DFT results

Task: estimate the PBEsol result for scandium aluminum carbide (ScAl3C3) (P6_3/mmc) (-0.5% uniaxial strain parallel to [0001]).
Answer: ⟨ε⊥⟩ 0.075 %

Task: estimate the LDA result for C14 ScFe2 (P63/mmc) (+1% biaxial strain in the (0001) plane).
Answer: calculated band-gap energy 0.00 eV

Task: estimate the PBE result for Mg2GeSiO6 (R3).
Answer: enthalpy of formation -2.42 eV/atom

Q: What does PBE0 give for CdPbSSe (R3m) (biaxially strained by +3% in the (0001) plane)?
A: The calculated band-gap energy is 1.90 eV.

Q: What does PBE give for Sn2SbAuSe5 (P3m1)?
A: The theoretical density is 6.690 g/cm³, the average nearest-neighbor distance is 2.813 angstrom, the cell parameter a is 4.131 angstrom, the c is 15.97 angstrom and the average first-shell bond length around the Se site is 2.995 angstrom.

Task: estimate the MACE-MPA-0 (machine-learned potential) result for 1H-CaAlSi (P-6m2) (+1.5% biaxial strain in the (0001) plane).
Answer: cell volume per atom 22.8 Å³/atom

Q: What does PBEsol give for the Co-Cu compound Co3Cu (P-6m2)?
A: The electronic DOS in a window of about ±0.2 eV centered on the Fermi energy is 1.015 states/eV per atom, the mean Fermi speed is 2.785 10⁵ m/s, the spin polarisation of the electronic states near the Fermi level is -67.68 % and the largest local magnetic moment (spin contribution) is 1.642 μB.

Task: estimate the PBEsol result for titanium gallium tin germanide (Ti2Ga2SnGe) (P4mm) (+0.5% uniaxial strain parallel to [110]).
Answer: cell volume per atom 17.6 Å³/atom

Q: What does PBE give for lanthanum molybdenum iron germanide (La2MoFeGe2) (P-4m2) (constrained to the La2MoFeSi2 lattice)?
A: The electronic DOS in a window of about ±0.2 eV centered on the Fermi energy is 1.009 states/eV per atom, the spin polarisation of the electronic states near the Fermi level is -22.56 % and the largest local magnetic moment (spin contribution) is 2.301 μB.

Task: estimate the PBE result for rhombohedral BaTiO3 (R3m) (+1.5% biaxial strain in the (0001) plane).
Answer: εzz (z normal to the (0001) plane) -0.320 %

Task: estimate the PBE0 result for Hg3Cd2ZnS3Te3 (Cm) (biaxially strained by -1% in the (001) plane).
Answer: calculated smallest valence-to-conduction band gap at the same k-point 0.779 eV

Q: What does PBEsol give for tin germanide (SnGe) (F-43m)?
A: The cell volume per atom is 28.5 Å³/atom.

Q: What does WC give for ruthenium palladium nickel germanide (RuPd2NiGe2) (P-4m2)?
A: The calculated band-gap energy is 0.00 eV.

Task: estimate the PBE result for zinc-blende ZnO (biaxially strained by +1% in the (111) plane).
Answer: E_strain 1.250 meV atom⁻¹ and direction-averaged in-plane stress σip (positive for tension) 2.332 GPa

Task: estimate the rev-vdW-DF2 result for tungsten chromium oxide (WCrO6) (P2_1/m).
Answer: cell volume per atom 12.2 Å³/atom

Task: estimate the PBE result for strontium iron germanide (SrFe2Ge2) (Pmmn).
Answer: net magnetic moment μ 0.00 μB per atom

Q: What does PET-OMat-S (machine-learned potential) give for K2ClBr (R-3m) (+0.75% biaxial strain in the (0001) plane)?
A: The E_strain is 0.291 meV atom⁻¹ and the direction-averaged in-plane stress σip (positive for tension) is 0.176 GPa.

Task: estimate the PBEsol result for Y2AsPS8 (I-4m2).
Answer: calculated smallest valence-to-conduction band gap at the same k-point 0.444 eV

Q: What does PBE give for RuCuAl4 (P4/nmm) (+2% biaxial strain in the (001) plane)?
A: The εzz (z normal to the (001) plane) is -1.816 %.

Q: What does PW91 give for HfW2TiSi8 (Amm2)?
A: The electronic DOS in a window of about ±0.4 eV centered on the Fermi energy is 0.413 states/eV per atom.

Task: estimate the HSE06@PBE result for β-Pb3P2O8 (R-3m) (+3% biaxial strain in (11-20), no Poisson relaxation).
Answer: calculated band-gap energy 4.42 eV

Task: estimate the PBEsol result for an atomically thin sheet of Ga4Se3S (biaxial strain ε∥ = +1%).
Answer: E_vac − E_CBM 3.97 eV

Q: What does PBE give for an atomically thin sheet of gallium telluride (GaTe)?
A: The E_vac − E_CBM is 3.88 eV.

Task: estimate the PBEsol result for T1-phase NaNbO3 (Cmcm) (-3% biaxial strain in the (001) plane).
Answer: me* 0.43 mₑ

Q: What does PBEsol give for Pb3F5I (Cmc2_1) (under an applied pressure of 4.5 GPa)?
A: The calculated smallest valence-to-conduction band gap at the same k-point is 3.497 eV.

Task: estimate the SevenNet-0 (machine-learned potential) result for ZrSiC2 (P3m1) (remark: without LO-TO splitting).
Answer: highest Γ-point phonon frequency 808 cm⁻¹

Q: What does PBE give for hafnium titanium silicide (HfTi2Si2) (I4/mmm) (biaxially strained by +1.2% in the (110) plane)?
A: The cell parameter a is 3.799 angstrom, the c is 11.64 angstrom, the theoretical density is 6.533 g/cm³, the average nearest-neighbor distance is 2.539 angstrom, the minimum first-shell coordination distance d_min of Ti is 2.586 angstrom and the longest Ti–X distance (X = first-shell neighbor) is 2.714 angstrom.

Q: What does PET-OMat-S (machine-learned potential) give for cobalt tin tungsten oxide (Co2SnWO7) (Cm)?
A: The lowest ω_opt(Γ) (< 0 if imaginary) is -42.79 cm⁻¹.

Task: estimate the PBE result for indium gallium phosphide (InGa3P4) (R3m).
Answer: directionally averaged hole effective mass (harmonic mean) 0.206 mₑ

Q: What does PBE give for Zr3S4 (Cmmm) (-1.5% biaxial strain in the (100) plane) (remark: doubtful)?
A: The E_strain is 4.682 meV atom⁻¹.

Measurements on unstrained CaF2 (Fm-3m) find a volume of 13.50 Å³/atom (100 K, diffraction).
Q: What does PET-OMat-S (machine-learned potential) give for fluorite CaF2 (biaxially strained by -3% in the (001) plane)?
A: The cell volume per atom is 13.4 Å³/atom.

Task: estimate the PBEsol result for indium aluminum phosphide (InAl5P6) (Pmm2) (constrained to the InAl5As6 lattice).
Answer: transverse acoustic velocity vT in polycrystalline form 4.010 km/s and Debye temperature derived from elastic moduli 458.4 K